formula & symmetry & case & theory & remark & result & measured \\
\hline
beta-quartz silica & - & - & PBE+D3 & - & average volume per atom 13.8 Å³ per atom & volume 13.23 Å³/atom (diffraction) \\
zincblende gallium arsenide & - & +2% axial strain in the [111] direction & PBE & - & average volume per atom 24.3 Å³ per atom & unstrained GaAs (F-43m): volume 22.59 Å³/atom (diffraction) \\
Ti$_{12}$In$_{2}$TlSn & P-6m2 & +2.25% axial strain in the [0001] direction & r2SCAN+SOC & - & calculated band gap 0.00 eV & - \\
silver chloride & P6$_{3}$mc & - & SCAN & without LO-TO splitting & highest-frequency Γ mode without LO–TO splitting 233 1/cm & AgCl (Fm-3m): highest zone-centre phonon 105 cm⁻¹ (290 K, far-infrared reflection) \\
zincblende Si$_{0.5}$Ge$_{0.5}$ & - & (001) plane strained biaxially by +0.75% & PBE & - & average volume per atom 22.3 Å³ per atom & - \\
RuIrSi$_{4}$ & P4/mmm & - & r2SCAN & - & average volume per atom 15.1 Å³ per atom & - \\
PdNi$_{2}$ & C2/c & - & PBEsol & - & mean density of states in a window of roughly ±0.2 eV centred on E$_{F}$ 1.620 states/eV per atom; near-E$_{F}$ spin polarization -79.33 %; largest on-site spin moment 0.724 Bohr magnetons & - \\
ordered Mg$_{0.5}$Cd$_{0.5}$S & R-3m & (0001) plane strained biaxially by +0.75% & TASK & - & electron effective mass 0.35 mₑ & - \\